First-principles data

| compound | space group | method | remark | ΔEf [eV per atom] | experimental value |
|---|---|---|---|---|---|
| scandium chromium oxide Sc3CrO6 | R-3 | r2SCAN+rVV10 | - | -3.6 | - |
| NaCl-type AgF | - | r2SCAN+rVV10 | - | -1.1 | formation enthalpy -204.6 kJ/mol (298 K) |
| CdSiO3 | P21/c | r2SCAN0 | - | -2.4 | formation enthalpy -1189 kJ/mol (monoclinic, 298 K) |
| rhenium phosphide Re2P | Pnma | vdW-DF-cx | - | -0.3 | - |
| L12 Pd3Fe | Pm-3m | OFR2 | - | -0.1 | formation enthalpy -63.99 kJ/mol (high-temperature direct synthesis calorimetry) |
| La-Au compound LaAu | Pnma | optB88-vdW | - | -0.9 | - |
| tenorite (CuO) | - | r2SCAN+U | - | -0.8 | formation enthalpy -157.3 kJ/mol (tenorite, 298 K) |
| RbClO3 | R3m | PBE+D3 | - | -0.8 | formation enthalpy -0.8134 eV/atom (298 K) |
| cotunnite-type CaH2 | Pnma | BEEF-vdW | - | -0.6 | formation enthalpy -45.1 kcal/mol (orthorhombic, C29 type) |
| Ag8SiS6 | Pna21 | BLYP | it relaxed far from the starting structure | -0.2 | - |
| rock-salt LaTe | Fm-3m | r2SCAN+rVV10, corrected for spin-orbit coupling | - | -1.8 | formation enthalpy -279.2 kJ/mol (298 K, Knudsen effusion mass spectrometry) |
| yttrium cobalt boride YCo3B2 | P6/mmm | revTPSS | - | -0.5 | - |